Simulation summary

Formula	Space group	Case	Theory	Remark	Result	experiment
SnSiO<sub>4</sub>	No. 65	uniaxial strain ε = +2% along [001]	HSE06	-	theoretical minimum direct band gap 4.005 eV	-
Ti6Al3CN2	C2/m	-	HSE12s	-	theoretical bandgap energy 0.00 eV	-
ZnTe	P6422	+2.4% biaxial strain in the (11-20) plane, other dimensions held	r²SCAN	without LO-TO splitting	ω<sub>max</sub>(Γ) 175 1/cm	unstrained ZnTe (zinc blende, F-43m): highest zone-centre phonon 177 cm⁻¹ (single crystal, 300 K, off-resonance Raman)
HfMoSn<sub>2</sub>S<sub>8</sub>	No. 12	at 1 gigapascals	HSE06	-	V/N 22.6 Å³/atom	-